Calculated properties

zinc metasilicate (ZnSiO3) (space group Imm2), Imm2 before geometry optimization; rigid-ion Morse (force field); atomic volume: 9.1 Å³ per atom [experiment: ZnSiO3 (C2/c): volume = 11.05 Å³/atom (diffraction)]
KLuTi2O6 (space group Amm2); PBE; calculated VBM–CBM gap: 2.44 eV
CsMn2P2 (space group I4/mmm), ferromagnetic (001) planes stacked antiferromagnetically; PBEsol; net magnetic moment μ: 0.00 μB per atom
barium metatitanate (BaTiO3) (space group R-3); PBE; lowest ω_opt(Γ) (< 0 if imaginary): 105.7 cm^-1
ZrTiSn2S8, nanosheet; LDA; CBM depth below vacuum: 5.94 eV
AuAl2Bi2 (space group C2/c), -1% uniaxial strain along [001]; PBEsol; longest center-to-vertex distance in the Al coordination polyhedron: 2.594 Å; mean lateral strain ε_lat: 0.294 %
HfTi3Si8 (space group C222), -3.6% equibiaxial strain in (001); PBE (remark: doubtful); elastic strain energy: 55.76 meV/atom
GeBi2Sb2Se7 (space group P3m1); PBE0@PBE (remark: doubtful: the step to a band edge, which was taken from another method's bands, may not hold here); calculated VBM–CBM gap: 0.72 eV
CuGaSSe (space group Cc), at 4 GPa; PBEsol; atomic volume: 18.9 Å³ per atom
ZrRu6Ge3Si3 (space group P-6m2); PBEsol; calculated VBM–CBM gap: 0.00 eV
MgZnSn4O10 (space group Amm2), +1% biaxial strain in the (001) plane; PBEsol; atomic volume: 13.3 Å³ per atom
CaSnTi2O6 (space group Amm2); PBE; harmonic average of the effective mass of holes over crystal directions: 1.128 m_e